{"compound": "Al2CS", "space_group": "R3m, #160", "system": "uniaxial strain ε = +0.5% along [1-100]", "method": "PBE", "volume [Å³ per atom]": 15.8}
{"compound": "PdRh3", "space_group": "Pm-3m, #221", "method": "PET-OMat-S (machine-learned potential)", "volume [Å³ per atom]": 14.3}
{"compound": "ordered Sc0.75Al0.25N", "space_group": "C2/m, #12", "method": "LDA", "volume [Å³ per atom]": 10.2}
{"compound": "GaAl2As3", "space_group": "I-4m2, #119", "system": "(001) biaxial strain, ε = +2%", "method": "GFN1-xTB (tight binding)", "volume [Å³ per atom]": 22.8}
{"compound": "Li2RhAl", "space_group": "F-43m", "system": "+1.2% uniaxial strain along [110]", "method": "r2SCAN", "volume [Å³ per atom]": 13.3, "experiment": "unstrained Li2RhAl (F-43m): volume = 13.57 Å³/atom (diffraction)"}
{"compound": "MgCdZn2O4", "space_group": "Imm2, #44", "method": "LDA", "remark": "doubtful: the cells may differ in a second way, such as a distortion that only some of them made, so their differences needn't come from the stated change", "volume [Å³ per atom]": 10.4}
{"compound": "MgCd2SSe2", "space_group": "P-3m1, #164", "method": "LDA", "volume [Å³ per atom]": 20.1}
{"compound": "PtNiSn2", "space_group": "P-3m1, #164", "method": "PBE", "volume [Å³ per atom]": 19.2}
{"compound": "Cs3RbLi2In2Br12", "space_group": "R3m, #160", "method": "PET-MAD-S 1.6 (machine-learned potential)", "volume [Å³ per atom]": 32.7}
{"compound": "nickel disilicide", "space_group": "Fm-3m, #225", "method": "LAK", "volume [Å³ per atom]": 13.3, "experiment": "volume = 13.17 Å³/atom (diffraction)"}
{"compound": "wurtzite AlAs", "space_group": "P63mc", "system": "+2% biaxial strain in the (0001) plane", "method": "CHGNet 0.3.0 (machine-learned potential)", "volume [Å³ per atom]": 23.9, "experiment": "unstrained AlAs (F-43m): volume = 22.67 Å³/atom (diffraction)"}
{"compound": "WSTe", "space_group": "P-6m2, #187", "system": "pressurized to 6 GPa", "method": "PET-MAD-S 1.6+D3(BJ) (machine-learned potential)", "volume [Å³ per atom]": 19.4}
{"compound": "L12 scandium trialuminide", "space_group": "Pm-3m, #221", "system": "pressurized to 4 GPa", "method": "r2SCAN", "volume [Å³ per atom]": 16.4}
{"compound": "SnBiSbSe4", "space_group": "I-4m2, #119", "method": "LDA", "volume [Å³ per atom]": 27.4}
{"compound": "GeSi7C7Sn", "space_group": "P3m1, #156", "method": "PBEsol", "volume [Å³ per atom]": 12.0}
{"compound": "Ba2Pd4PAs3", "space_group": "P4mm, #99", "system": "(110) biaxial strain, ε = +1%", "method": "PET-OMat-S (machine-learned potential)", "volume [Å³ per atom]": 22.6}